Calculated properties

MgNi2B2 (I4/mmm) by MACE-MPA-0 (machine-learned potential) → elastic stiffness constant C44 87.98 GPa, Poisson's ratio νH in the Hill approximation 0.280, vL (polycrystal) 7.224 km s⁻¹, transverse elastic wave velocity in the polycrystal 3.992 km s⁻¹, Debye characteristic temperature from elastic data 617.8 K
hcp Co (P6_3/mmc), +−+− spin arrangement by AM05 → theoretical Eg 0.00 eV; vs observed: Co (P63/mmc): band gap = 0 eV (a metal, no gap)